Sr2AlIn3 in Cm / HSE06 hybrid DFT (remark: doubtful: it includes the strain energy of another functional's geometry) / heat of formation: -0.46 eV/atom
Ca2AgAl7 in P-4m2 / r2SCAN meta-GGA / heat of formation: -0.26 eV/atom
Al2NP in P3m1 / PET-MAD-S 1.6 (machine-learned potential) / heat of formation: -0.84 eV/atom
Sn3Ge3S4Te2 in Cm / DFT (PBEsol) / heat of formation: -0.29 eV/atom
Ti3TaZn2 in P-3m1 / r2SCAN+SOC / heat of formation: -0.11 eV/atom
Li2AgPO4 in I-42m / PBEsol+D3(BJ) (remark: doubtful: it includes the strain energy of another functional's geometry) / heat of formation: -1.99 eV/atom
V2CO in P4/mmm / DFT (PBEsol) (remark: not the ground state) / heat of formation: -1.09 eV/atom
HfAlSi in P-62m / SG4 / heat of formation: -0.55 eV/atom
Hf2ZrTaN4 in Pmm2 / r2SCAN meta-GGA / heat of formation: -1.69 eV/atom
WNiB in Cmcm / r2SCAN meta-GGA / heat of formation: -0.28 eV/atom
Sc4GeSe2P in P2/m / DFT (PBEsol) / heat of formation: -1.51 eV/atom
Sn4S6TeSe in Cm / optB86b-vdW (remark: doubtful: it includes the strain energy of another functional's geometry) / heat of formation: -0.45 eV/atom
Sn4S5 in I4/m / mBEEF / heat of formation: -0.31 eV/atom
HfW2AlN4 in P3m1 / HSE06 hybrid DFT / heat of formation: -0.53 eV/atom
Co2Ni4In2BC in I4/mmm / DFT (PBEsol) / heat of formation: -0.14 eV/atom
MgHgZnCdTe4 in Cm / HSE06 hybrid DFT / heat of formation: -0.62 eV/atom
Bi3Sb2Te in P-3m1 / HSE06 hybrid DFT (remark: doubtful: it includes the strain energy of another functional's geometry) / heat of formation: 0.01 eV/atom
Au2InGaSe4 in I-4 / PET-OMat-S+D3(BJ) (machine-learned potential) / heat of formation: -0.26 eV/atom
Nb6VPt in Pm-3 / vdW-DF-cx / heat of formation: -0.19 eV/atom
Hf2TiRh9 in P-3m1 / rev-vdW-DF2 (remark: doubtful: it includes the strain energy of another functional's geometry) / heat of formation: -0.72 eV/atom
Eu4SSe2Te in Cmmm / DFT (PBEsol) / heat of formation: -2.02 eV/atom
Co3Ga2Ge in Cmmm / DFT (PBEsol) / heat of formation: -0.27 eV/atom
BaZn2GeAl in I4mm / vdW-DF3-opt2 / heat of formation: -0.37 eV/atom
Zn4SeTe3 in R3m / SCAN+rVV10 / heat of formation: -0.51 eV/atom
BaSb2O4 in R-3m / DFT-LDA (remark: doubtful: it includes the strain energy of another functional's geometry) / heat of formation: -1.87 eV/atom
ZrRuNiGa in F-43m / MACE-MPA-0 (machine-learned potential) / heat of formation: -0.49 eV/atom
Y3Sc2GaN6 in C2/m / DFT (PBEsol) / heat of formation: -1.53 eV/atom
LaZn4In in Cmmm / HSE06 hybrid DFT / heat of formation: -0.36 eV/atom
hexagonal C40 TiSi2 / HSE06 hybrid DFT / heat of formation: -0.56 eV/atom [experiment: TiSi2 (Fddd): formation enthalpy = -160 kJ/mol (mass spectrometry)]
TiSiC2 in P63mc / r2SCAN+rVV10 (remark: doubtful: it includes the strain energy of another functional's geometry) / heat of formation: -0.25 eV/atom
ZrW2S6 in C2/m / vdW-DF2 / heat of formation: -1.02 eV/atom
V2SSe2Te in P3m1 / r2SCAN+rVV10 / heat of formation: -0.81 eV/atom